Computed values

When ordered Pt3Sb0.5As0.5 (No. 107) (1/1 superlattice) is calculated with PBEsol, the density of states N(E) averaged over approximately EF ± 0.4 eV is 0.469 states/eV per atom. We ran PBEsol on Re6GaIr (No. 129) (2/2 superlattice) and found that its density of states N(E) averaged over approximately EF ± 0.4 eV is 0.878 states/eV per atom. We ran PBE on RhNiCu (No. 156) and found that its density of states N(E) averaged over approximately EF ± 0.4 eV is 1.175 states/eV per atom, its spin polarisation of the electronic states near the Fermi level is -29.31 % and its largest local spin magnetic moment μ_spin is 0.672 μB. When WVSe2Te2 (No. 156) is calculated with LDA, the density of states N(E) averaged over approximately EF ± 0.4 eV is 0.414 states/eV per atom, the spin polarisation of the electronic states near the Fermi level is -14.83 % and the largest local spin magnetic moment μ_spin is 0.586 μB. We ran PBEsol on Au3CuSb4 (No. 10) and found that its density of states N(E) averaged over approximately EF ± 0.4 eV is 0.422 states/eV per atom. When ordered Hf0.5Zr0.5Co2 (No. 216) (1/1 superlattice) is calculated with vdW-DF2, the density of states N(E) averaged over approximately EF ± 0.4 eV is 1.439 states/eV per atom. We ran LDA on TiClF (No. 194) and found that its density of states N(E) averaged over approximately EF ± 0.4 eV is 0.797 states/eV per atom, its spin polarisation of the electronic states near the Fermi level is 33.09 % and its largest local spin magnetic moment μ_spin is 0.552 μB. When cubic BaPbO3 (Pm-3m) is calculated with PBEsol (remark: doubtful), the density of states N(E) averaged over approximately EF ± 0.4 eV is 0.139 states/eV per atom. We ran r2SCAN+rVV10 on ordered Hf0.5Zr0.5TiNbN3 (No. 156) (1/1 superlattice) and found that its density of states N(E) averaged over approximately EF ± 0.4 eV is 0.394 states/eV per atom. When Cu2Co2N (No. 123) is calculated with rSCAN, the density of states N(E) averaged over approximately EF ± 0.4 eV is 0.552 states/eV per atom, the spin polarisation of the electronic states near the Fermi level is -73.44 % and the largest local spin magnetic moment μ_spin is 1.888 μB. We ran vdW-DF2 on MnCoPt2Pd2Ni2 (No. 47) (2/2 superlattice) and found that its density of states N(E) averaged over approximately EF ± 0.4 eV is 1.080 states/eV per atom, its spin polarisation of the electronic states near the Fermi level is -40.02 % and its largest local spin magnetic moment μ_spin is 3.676 μB. When TaAg (No. 129) is calculated with RPBE, the density of states N(E) averaged over approximately EF ± 0.4 eV is 0.788 states/eV per atom. We ran LDA on CrMoN2 (No. 156) (4/4 superlattice) and found that its density of states N(E) averaged over approximately EF ± 0.4 eV is 0.534 states/eV per atom. When La2Pt2SiGe (Pmm2) (2 + 2 superlattice) is calculated with r2SCAN+rVV10, the density of states N(E) averaged over approximately EF ± 0.4 eV is 0.608 states/eV per atom. When α-tungsten disilicide is calculated with PBE, the density of states N(E) averaged over approximately EF ± 0.4 eV is 0.136 states/eV per atom, the GH is 190.2 GPa, the Young's modulus (Voigt–Reuss–Hill average) is 442.2 GPa, the stiffness matrix element C11 is 421.5 GPa, the stiffness matrix element C12 is 114.1 GPa and the stiffness matrix element C13 is 92.52 GPa. In experiments on it, the shear modulus is 204 GPa, the Young's modulus is 468 GPa, the C11 is 442.8 GPa, the C12 is 121.7 GPa and the C13 is 81 GPa. When HfNbCN (No. 160) (2/2 superlattice) is calculated with PBEsol, the density of states N(E) averaged over approximately EF ± 0.4 eV is 0.311 states/eV per atom. We ran LDA on ordered Sn0.125Ge0.125Si0.75 (No. 156) (1/1 superlattice) and found that its density of states N(E) averaged over approximately EF ± 0.4 eV is 0.121 states/eV per atom. When CaF2-type cobalt disilicide is calculated with LDA, the density of states N(E) averaged over approximately EF ± 0.4 eV is 0.342 states/eV per atom. We ran LAK on TaNbCN (Pmm2) (1 + 1 superlattice) and found that its density of states N(E) averaged over approximately EF ± 0.4 eV is 0.488 states/eV per atom. When Pb2CSn (No. 115) is calculated with LDA, the density of states N(E) averaged over approximately EF ± 0.4 eV is 0.497 states/eV per atom and the Γ-point frequency of the computational cell's topmost phonon branch is 474.0 cm^-1. When Ru2RhNiAl4 (No. 25) is calculated with LDA, the density of states N(E) averaged over approximately EF ± 0.4 eV is 0.319 states/eV per atom. When fcc lithium metal is calculated with LAK, the density of states N(E) averaged over approximately EF ± 0.4 eV is 0.427 states/eV per atom. We ran WC on BaAl2Ga2 (No. 139) (1/1 superlattice) and found that its density of states N(E) averaged over approximately EF ± 0.4 eV is 0.300 states/eV per atom. When Ni4GaGeAl2 (No. 123) (1/1 superlattice) is calculated with PBE, the density of states N(E) averaged over approximately EF ± 0.4 eV is 0.392 states/eV per atom.